Simulation summary

formula; symmetry; case; experiment; functional; remark; result
monoclinic MgSiO3; C2/m; -; MgSiO3 (enstatite, Pbca): band gap 8.8 eV (300 K, normal-incidence specular reflectance); evGW@r2SCAN; -; calculated Eg (direct) 8.902 eV
trigonal TiSn2S4Se2; P-3m1; -; -; HSE06; -; "calculated Eg (direct) 1.062 eV; directionally averaged hole effective mass (harmonic mean) 0.429 mₑ"
rhombohedral ordered Sr0.5Ca0.5Se0.5Te0.5; R3m; -; -; M08-SO; -; calculated Eg (direct) 4.745 eV
SnSiO4; Cmmm; -; -; revPBE0; -; calculated Eg (direct) 4.896 eV
tetragonal rutile SnO2; -; +2.4% uniaxial strain parallel to [001]; unstrained SnO2 (rutile, P42/mnm): band gap 3.5 eV; r2SCAN; -; calculated Eg (direct) 1.560 eV
tetragonal ordered Cs0.5K0.5MgSb0.25As0.75; I4mm; -; -; mBEEF; -; calculated Eg (direct) 1.619 eV
monoclinic Hf3N4; C2/m; -; Hf3N4 (I-43d): band gap 2.05 eV (soft X-ray absorption and emission spectroscopy); HSE06; -; calculated Eg (direct) 1.965 eV
monoclinic ordered In2S0.5Se0.5Te2; Pm; -; -; HSE06+D3(BJ); -; calculated Eg (direct) 0.413 eV
orthorhombic Ag2HgGeS2Te2; Fmm2; keeping the Ag2HgSnS2Te2 lattice; -; HSE12+SOC; doubtful; calculated Eg (direct) 0.730 eV
tetragonal KLiMgS2; I-4m2; -; -; r2SCAN; -; calculated Eg (direct) 4.094 eV
monoclinic AlGa2NO7; Cm; -; -; M06-SX; -; calculated Eg (direct) 4.916 eV
monoclinic SnSb2O6; C2/c; -; -; HISS+SOC; -; "calculated Eg (direct) 1.240 eV; directionally averaged hole effective mass (harmonic mean) 1.088 mₑ"